Simulation summary

| crystal | symmetry | case | method | calculated band gap [eV] | lab value |
|---|---|---|---|---|---|
| GeH3Cl | Cmc21 | at 1.5 GPa | rev-vdW-DF2 | 4.35 | - |
| GeSi2 | P-3m1, trigonal | (0001) in-plane biaxial strain of +3% | evGW0@r²SCAN | 0.87 | - |
| InAl2NP2 | Imm2, orthorhombic | - | PBE0-1/3 | 2.97 | - |
| K2BaCdBiSb | I212121, orthorhombic | - | PBE0 | 1.26 | - |
| Zn4SSe2Te | I-4, tetragonal | - | HSE06 | 2.40 | - |
| Sc2SnSeS3 | Cm | - | HSE06 | 0.98 | - |
| Sc3C | R-3c, rhombohedral | at the lattice parameters of Sc3O | HSE06 | 0.00 | - |
| MgGeN2 | R3m | +3% biaxial strain in the (10-10) plane, other dimensions held | N12-SX | 1.33 | MgGeN2 (Pna21): band gap = 4.28 eV (film, optical transmittance) |
| ZnHgTe2 | P3m1, trigonal | (11-20) in-plane biaxial strain of -3% | M08-SO | 2.27 | - |
| Fr4Au4Se3S | Imm2, orthorhombic | pressure: 1.5 GPa | HSE06 | 2.49 | - |
| Al3Sn | Pm-3m, cubic | - | r2SCAN | 0.00 | - |
| CuHf3N4 | Pm-3m, cubic | - | HSE12s | 0.00 | - |
| In4GaP4Bi | Imm2 | - | mBEEF | 0.00 | - |
| Au3Ga3S3Te2Se | P31m | - | HSE06+D3(BJ) | 0.00 | - |
| Cd3Zn2S3Se2 | R3m, rhombohedral | - | DD-r²SCANH | 2.61 | - |
| KO2Cl | C2/c, monoclinic | - | LDA | 2.59 | - |